Calculated properties

We ran HSE on Cu3Ti3SiGe2 (P-62m) (remark: without LO-TO splitting) and found that its maximum zone-center phonon frequency (no LO-TO splitting) is 384 1/cm.

When V3C2 (R-3c) is calculated with vdW-DF3-opt2, the formation energy is -0.6 eV atom⁻¹.

We ran GGA-PBEsol on Cd4N2BrI (R-3m) and found that its Hill shear modulus is 23.06 GPa, its polycrystalline Young's modulus (Hill) is 62.77 GPa, its second-order elastic constant C11 is 130.3 GPa, its second-order elastic constant C12 is 57.69 GPa, its second-order elastic constant C13 is 48.95 GPa and its second-order elastic constant C33 is 108.8 GPa.

When RuFeBaO6 (P312) is calculated with HSE (remark: doubtful), the calculated bandgap energy is 1.5 eV.

When ZnCdK2P2 (P-6m2) is calculated with DFT-LDA, the formation energy is -0.4 eV atom⁻¹.

When Sn3SrS4 (R-3m) is calculated with DFT-LDA, the formation energy is -1.1 eV atom⁻¹.

We ran GLLB-SC on TiCu4Te4 (I-42m) (+1.5% [110] uniaxial strain) and found that its calculated lowest direct band-gap energy E_dir is 1.817 eV.

When tetragonal SrC2 (I4/mmm) is calculated with GGA-PBEsol (remark: without LO-TO splitting), the maximum zone-center phonon frequency (no LO-TO splitting) is 1861 1/cm. In the lab, it shows a highest zone-centre phonon of 1850 cm⁻¹ (powder).

When CaSrBa2Se4 (P2/m) is calculated with GGA-PBEsol, the bulk modulus is 44 GPa.

We ran r²SCAN on ScGdO2 (R-3m) (remark: without LO-TO splitting) and found that its maximum zone-center phonon frequency (no LO-TO splitting) is 633 1/cm.

We ran GGA-PBEsol on Cd2ZrO4 (Pbam) (remark: without LO-TO splitting) and found that its maximum zone-center phonon frequency (no LO-TO splitting) is 633 1/cm.

We ran r²SCAN on ordered Sn0.5Ge0.5 (P-3m1) (+0.8% isotropic strain within the (0001) plane) and found that its strain along the (0001) plane normal is -0.409 %.

We ran r²SCAN on BaB2PbO6 (R-3) and found that its electron effective mass is 0.85 m₀.

When wurtzite BP is calculated with TM, the average volume per atom is 11 Å^3/atom. In the lab, BP (F-43m) shows a volume of 11.77 Å³/atom (diffraction).

When ZrMgO3 (R3c) is calculated with GGA-PBEsol, the lowest ω_opt(Γ) (< 0 if imaginary) is 193.6 1/cm, the direction-averaged lattice contribution to the thermal conductivity at 300 K is 9.905 W m⁻¹ K⁻¹, the lattice thermal conductivity κ_⊥ (normal to c) at 300 K is 9.710 W m⁻¹ K⁻¹, the c-axis phonon thermal conductivity κ_ph at T = 300 K is 10.29 W m⁻¹ K⁻¹ and the isotopically pure lattice thermal conductivity κ_pure at 300 K, averaged over x, y and z is 10.03 W m⁻¹ K⁻¹.

When Zn2Hg2CdSe5 (Imm2) is calculated with GGA-PBEsol (remark: without LO-TO splitting), the maximum zone-center phonon frequency (no LO-TO splitting) is 210 1/cm.

We ran GGA-PBEsol on B1 MgSe and found that its average volume per atom is 20 Å^3/atom.

When Zn2Be2TeS3 (Pm) is calculated with r²SCAN, the ω_max(Γ) of the simulation cell is 567.0 1/cm and the ΔE_mix vs. Pmn21 BeZnTe2 and Pmn21 BeZnS2 is 51.14 meV per atom.

When AuNa4IBrCl (P2/m) (+1.6% [001] uniaxial strain) is calculated with PBE0, the calculated lowest direct band-gap energy E_dir is 3.498 eV.

When Cd3S2Se (P31m) is calculated with r2SCAN0, the calculated bandgap energy is 2.9 eV.

When Lu2GaTe (R-3m) is calculated with MS2, the calculated bandgap energy is 0.0 eV.

We ran HISS on In2Sc4Y2PN (I4/mmm) (remark: doubtful: the cell and its end members may not have kept one structure) and found that its ΔE_mix vs. P4/mmm YSc2InN and P4/mmm YSc2InP is -4.799 meV per atom.

We ran r²SCAN on Al3PAs2 (P3m1) (+0.8% isotropic strain within the (0001) plane) and found that its strain along the (0001) plane normal is -0.390 %.

We ran HSE on TiZrHfN3 (P-3m1) and found that its mean density of states in a window of roughly ±0.4 eV centred on E_F is 0.296 states/eV per atom.